DFT results

NaAgH2F4 in C2/m / SCAN (remark: doubtful: it includes the strain energy of another functional's geometry) / formation energy per atom: -1.86 eV/atom
TaNbTe8 in P422 / RPBE / V/N: 31.7 A^3/atom
WAlN2 in P3m1, (11-20) surface plane, 5.9 Å film / PBEsol / ionization potential: 3.89 eV
SC16 GaAs, (110) surface plane, 12.2 Å film / Tersoff (force field) / surface energy γ: 0.70 J/m^2 [measured: GaAs (F-43m): surface energy = 0.76 J/m² (single crystal, (110) face, double cantilever beam)]
KNa2AsO4 in I-42m, (100) surface, 14.3 Å film / r²SCAN / surface energy γ: 0.60 J/m^2
In3Ga3P4As2 in P3m1, Sb incorporated on the As sublattice (SbAs) (next to 4 In), 1 in 6 / PBE+D3 (remark: doubtful: it includes the strain energy of another functional's geometry) / substitutional energy: 0.68 eV
BiInSe3, 2D form / HSE06 / ionization potential: 6.16 eV
K2Se3 in Cmc21, (110) surface, 17.9 Å film / PBE / ionization potential: 4.22 eV
SnSSe in P21/m, sheet, 2 layers / HSE06@PBE / calculated VBM–CBM gap: 1.55 eV [measured: SnSSe (alloy, P-3m1): band gap = 1.59 eV (nanostructure, diffuse reflectance)]
As2Se3 in C2/m, 2D form, 2 layers / PBE+D3(BJ) / electron effective mass m*: 0.13 m_0
In2GaAs2Sb in P3m1, (11-20) surface plane, 8.8 Å film / LDA (remark: doubtful: it includes the strain energy of another functional's geometry) / surface energy γ: 0.54 J/m^2
In4Ga2Al3Sb3As6 in Cm / PET-OMAD-S (machine-learned potential) / formation energy per atom: -0.19 eV/atom
SbBr3 in C2/m, 2D form, 1 layer / PBEsol+D3(BJ) (remark: doubtful: it includes the strain energy of another functional's geometry) / formation energy per atom: -0.79 eV/atom
BN, sheet / HSEsol / calculated largest energy gap near the Fermi level: 5.756 eV / calculated energy separation between the highest filled and lowest empty states: 5.756 eV
NiSi2 in Fm-3m, (110) surface, 3.8 Å film / r²SCAN / density of states within about 0.2 eV of the Fermi energy: 0.291 states/eV per atom
Cd2SeTe in P1 / PBEsol / a-axis length: 4.447 Å / lattice parameter b: 7.261 Å / unit cell dimension c: 11.74 Å